First-principles data

| Crystal | Space group | Case | Method | Volume [Å³/atom] | observed |
|---|---|---|---|---|---|
| Hf5C2N3 | I4/mmm | -2.4% uniaxial strain along [001] | PET-OMat-S (machine-learned potential) | 12 | - |
| SrPbZr2O6 | I-42m, no. 121 | - | SevenNet-0 (machine-learned potential) | 15 | - |
| α-quartz beryllium difluoride | P3_121, no. 152 | - | r²SCAN | 11 | volume = 11.21 Å³/atom (100 K, diffraction) |
| Fe2S3 (diiron trisulfide) | R-3c, no. 167 | (0001) in-plane biaxial strain of +0.8% | GGA-PBE | 14 | - |
| MnCdO4 | Imma, no. 74 | at 9 GPa | GGA-PBEsol | 12 | - |
| BiIn2GaS6 | R3, no. 146 | - | GGA-PBE | 23 | - |
| ordered Sn0.5Si0.5O2 | P2, no. 3 | - | GGA-PBEsol | 14 | - |
| AgLaO2 | R-3m | - | GGA-PBE | 16 | - |
| VTaNb2N4 | P3m1, no. 156 | - | GGA-PBEsol | 10 | - |
| ordered Sn0.125Ge0.625Si0.25 | P3m1, no. 156 | P3m1-ordered, unlike-pair fraction 40% | PET-MAD-S 1.6 (machine-learned potential) | 24 | - |
| ScTaO4 (scandium orthotantalate) | Cmc2_1, no. 36 | +2.4% [100] uniaxial strain | MACE-MPA-0+D3(BJ) (machine-learned potential) | 13 | - |
| WMoO6 | P4mm | at 9 GPa | GGA-PBEsol | 13 | - |
| Zn2SnO4 (dizinc stannate) | Pbam, no. 55 | - | r²SCAN | 12 | - |
| Hf3Ti5Si8 | Pm | +1.5% biaxial strain in the (001) plane | PET-MAD-S 1.6 (machine-learned potential) | 16 | - |
| CsPbIF2 | P4/mmm, no. 123 | - | r²SCAN+D3(BJ) | 32 | - |
| MgAgAs-type ScAuSn | - | - | PET-MAD-S 1.6 (machine-learned potential) | 22 | volume = 22.04 Å³/atom (diffraction) |
| stishovite (SiO2) | P42/mnm | at 4 GPa | PET-OMAD-S (machine-learned potential) | 8 | SiO2 (P42/mnm) at ambient pressure: volume = 7.79 Å³/atom (diffraction) |
| Mo4GaSe8 | F-43m, no. 216 | - | PET-OMat-S (machine-learned potential) | 21 | volume = 20.20 Å³/atom (65 K, diffraction) |
| CuO (copper monoxide) | Cmce, no. 64 | - | rVV10 | 11 | CuO (C2/c): volume = 10.13 Å³/atom (diffraction) |
| A15 Nb3Al | Pm-3n | - | AM05 | 17 | - |
| Ca2PbMnO6 | I4/m, no. 87 | - | PET-OMat-S (machine-learned potential) | 13 | - |
| hcp Mg | P63/mmc | at 6 GPa | PET-OMat-S (machine-learned potential) | 20 | Mg (P63/mmc) at ambient pressure: volume = 23.24 Å³/atom (diffraction) |
| ordered Cd0.5Zn0.5Se0.5Te0.5 | R3m, no. 160 | - | GGA-PBE | 24 | - |
| BeMnN2 | P63/mmc | - | GGA-PBEsol | 7 | - |
| InGa3Al2P6 | P-4m2, no. 115 | (110) in-plane biaxial strain of -3% | GFN1-xTB (tight binding) | 22 | - |
| ordered SrZr0.5Ti0.5O3 | P4/mcc, no. 124 | - | SevenNet-0 (machine-learned potential) | 13 | - |
| IrRhCu6 | P-6m2, no. 187 | at 12 GPa | GGA-PBE | 12 | - |
| ordered Hf0.75Ti0.25O2 | Cmmm, no. 65 | - | MACE-MPA-0 (machine-learned potential) | 11 | - |
| Zr2Ti4NbN7 | R-3m, no. 166 | (0001) in-plane biaxial strain of +0.5% | r²SCAN+rVV10 | 10 | - |
| ordered W0.5Mo0.5SSe | Cm, no. 8 | +1.6% [010] uniaxial strain | PBE+D3(BJ) | 19 | - |
| LuGa2AlO6 | Cm, no. 8 | at 3 GPa | PET-OMat-S+D3(BJ) (machine-learned potential) | 12 | - |
| NiPt | R-3m, no. 166 | +1.2% [0001] uniaxial strain | MACE-MPA-0 (machine-learned potential) | 14 | - |